First-principles data

DFT-r2SCAN gives Cd3Hg2S4Se (I-4m2, No. 119) a computed direct gap Eg,dir of 0.489 eV.
BLYP predicts that MgAl2PbO6 (R3, No. 146) (in the unit cell of MgAl2GeO6) has a computed direct gap Eg,dir of 1.818 eV.
HSE06+D3 predicts that B2Br3I3 (Pm) (at 8 GPa) has a computed direct gap Eg,dir of 3.053 eV.
r²SCAN+rVV10 predicts that C4H12F4O2Te2Pb2 (P-1, No. 2) (external pressure of 4.5 GPa) has a computed direct gap Eg,dir of 3.336 eV.
DFT-HSE06 predicts that CdMg3Se2Te2 (R3m, No. 160) has a computed direct gap Eg,dir of 2.111 eV.
DFT (LDA) gives HfIn2F8 (C2/m, No. 12) a computed direct gap Eg,dir of 3.213 eV.
DFT (LDA) predicts that pyrite-type MgSe2 has a computed direct gap Eg,dir of 1.675 eV.
r²SCAN+D3(BJ) gives CO2 (P4_2/mnm, No. 136) (external pressure of 4 GPa) (remark: doubtful: two programs disagree under rVV10) a computed direct gap Eg,dir of 8.042 eV.
OFR2 predicts that Na2YSbO4 (P2/m, No. 10) has a computed direct gap Eg,dir of 1.798 eV.
SCC-DFTB+LJ (tight binding) gives C8H6S2 (P21/c) a computed direct gap Eg,dir of 2.632 eV.
r²SCAN+D3(BJ) predicts that CI4 (Cmc2_1, No. 36) has a computed direct gap Eg,dir of 1.513 eV.
r²SCANh predicts that MgB4 (Pnma) has a computed direct gap Eg,dir of 1.319 eV.
Measurements on ZnBi2O6 (P42/mnm) find an optical gap of 1.53 eV (diffuse reflectance). DFT-r2SCAN predicts that ZnBi2O6 (Pnnm, No. 58) has a computed direct gap Eg,dir of 0.627 eV.
HSE06+D3 predicts that SeO2 (P2_12_12_1, No. 19) (sheared by +1.2% between the [100] and [001] axes) has a computed direct gap Eg,dir of 4.861 eV, a directional harmonic mean hole mass ⟨1/mh*⟩⁻¹ of 4.880 m_0, an elastic strain energy of 0.109 meV/atom and a shear stress component of 0.191 GPa.
TASK gives Cs2LiYI6 (Fm-3m) (-1% uniaxial strain along [110]) a computed direct gap Eg,dir of 4.322 eV.
r²SCANh gives In2Al4As5Bi (P3m1) (-2.25% biaxial strain in the (0001) plane) a computed direct gap Eg,dir of 0.649 eV.
B3PW91 predicts that NaPbCoH6 (F-43m) has a computed direct gap Eg,dir of 3.304 eV.
Experimentally, MgSnN2 (alloy, Fm-3m) has a band gap of 2.3 eV. DFT-HSE06 gives MgSnN2 (R-3m, No. 166) a computed direct gap Eg,dir of 3.489 eV and a directional harmonic mean hole mass ⟨1/mh*⟩⁻¹ of 0.864 m_0.
SCAN gives HgInTeI (P3m1, No. 156) (ε_biax = +1.6% in the (0001) plane) a computed direct gap Eg,dir of 0.756 eV.
DFT-HSE06 predicts that Au2ZnSiSeTe3 (P1, No. 1) has a computed direct gap Eg,dir of 1.288 eV.
DFT-r2SCAN predicts that LiLu2NbO6 (P2_1/c, No. 14) has a computed direct gap Eg,dir of 4.026 eV.
DD-PBE0 predicts that Al6Se5S (P3m1, No. 156) (ε_biax = -3% in the (0001) plane) has a computed direct gap Eg,dir of 3.347 eV.
DFT-HSE06 predicts that Cs2NaYbCl6 (Fm-3m) (-2.4% biaxial strain in the (001) plane) (remark: 4f levels left out) has a computed direct gap Eg,dir of 6.802 eV, an elastic strain energy of 5.651 meV/atom and a mean biaxial stress (tension positive) of -1.210 GPa.
rVV10 gives YHCl2 (P6_3/mmc, No. 194) (under uniaxial strain of +0.5% in the [1-100] direction) a computed direct gap Eg,dir of 3.999 eV.
DFT-HSE06 gives NaCaSbCl6 (P312, No. 149) a computed direct gap Eg,dir of 4.243 eV.
HISS predicts that AlGaP2Te4Se4 (P1, No. 1) (under uniaxial strain of +1% in the [100] direction) has a computed direct gap Eg,dir of 1.772 eV.
HSE06@PBE predicts that GeSi7 (Cm, No. 8) (ε_biax = -1.6% in the (010) plane) has a computed direct gap Eg,dir of 1.455 eV.
Experimentally, InGaP2 (alloy, F-43m) has a band gap of 1.9 eV (295 K). DFT-r2SCAN gives InGaP2 (P3m1, No. 156) a computed direct gap Eg,dir of 0.857 eV.
DFT-HSE06 predicts that NaHSe (P2_1/m, No. 11) (sheared by +0.75% between the [001] and [010] axes) has a computed direct gap Eg,dir of 3.503 eV, a directional harmonic mean hole mass ⟨1/mh*⟩⁻¹ of 0.682 m_0, an elastic strain energy of 0.018 meV/atom and a shear stress component of 0.044 GPa.
r²SCAN+D4 predicts that C5H4O3 (P2_1/c, No. 14) (external pressure of 8 GPa) has a computed direct gap Eg,dir of 3.353 eV.
As measured, unstrained Ba3V2O8 (rhombohedral, R-3m) has an optical gap of 4.0 eV (fundamental absorption boundary, optical absorption). evGW@r²SCAN gives gurimite (Ba3V2O8) (+2% (0001) biaxial strain, out-of-plane dimension fixed) a computed direct gap Eg,dir of 7.385 eV.
DFT-r2SCAN predicts that Cu3AgTiTe4 (I222) (-1.6% biaxial strain in the (001) plane) has a computed direct gap Eg,dir of 1.240 eV.